Computed values

B4N2PSb (Cm), (100) plane strained biaxially by -3%, remaining dimensions unchanged by rev-vdW-DF2 -> density of states within about 0.2 eV of the Fermi level 0.104 states/eV per atom, mean in-plane stress, positive in tension -14.21 GPa
P2O3 (R3m) by HSE06+D3 -> volume 17.1 Å³/atom; vs observed: P2O3 (P21/m): volume = 16.60 Å³/atom (diffraction)
TaNb2VN4 (tantalum niobium vanadium nitride) (Pmm2), under biaxial strain of +2% in the (001) plane by PET-OMAD-S+D3(BJ) (machine-learned potential) -> lowest optical phonon at the zone centre (negative if imaginary) 168.2 cm⁻¹
BiBrPo (P3m1), +2% uniaxial deformation along [11-20] by r2SCAN+D3(BJ) -> hole mass (harmonic mean over directions) 0.877 m_e, median energy of the optical transitions 3.309 eV, energy relative to the unstrained cell 1.635 meV/atom, uniaxial stress, positive in tension 0.748 GPa
Y6ScGaN8 (P2/m), -3% biaxial strain in the (001) plane by DFT-PBEsol -> energy relative to the unstrained cell 31.00 meV/atom, mean in-plane stress, positive in tension -12.82 GPa
AuAlSe2 (gold aluminum selenide) (R-3m) by vdW-DF2 -> shear modulus (Hill average) 17.72 GPa, Young's modulus (Hill average) 47.59 GPa, Poisson's ratio (Hill average) 0.343
Nb-W compound NbW5 (C2/m) by DFT-r2SCAN -> bulk modulus 293 GPa
ordered Zr0.5Ti0.5PtSi (R3m) by SevenNet-0+D3(BJ) (machine-learned potential) -> shear modulus (Hill average) 21.25 GPa, Young's modulus (Hill average) 61.20 GPa, elastic constant C11 197.1 GPa, elastic constant C12 154.4 GPa, elastic constant C13 155.4 GPa, elastic constant C33 198.3 GPa
FeH3 (iron hydride) (Pm-3m) by DFT-PBEsol (remark: doubtful: differences from other cells or methods may come from unequal k-meshes, smearings or other settings) -> largest spin moment on one atom 0.556 μB
Mo-Ru-Co compound Mo2RuCo5 (Amm2) by MACE-MPA-0 (machine-learned potential) -> volume 12.0 Å³/atom
AgCuSe (silver copper selenide) (P63/mmc) by SevenNet-l3i5 (machine-learned potential) -> energy of formation -0.01 eV/atom
SrPd2Si2 (strontium palladium silicide) (P4/nmm), strained +2.25% in shear between [001] and [110] by DFT-HSE06 -> theoretical band gap 0.00 eV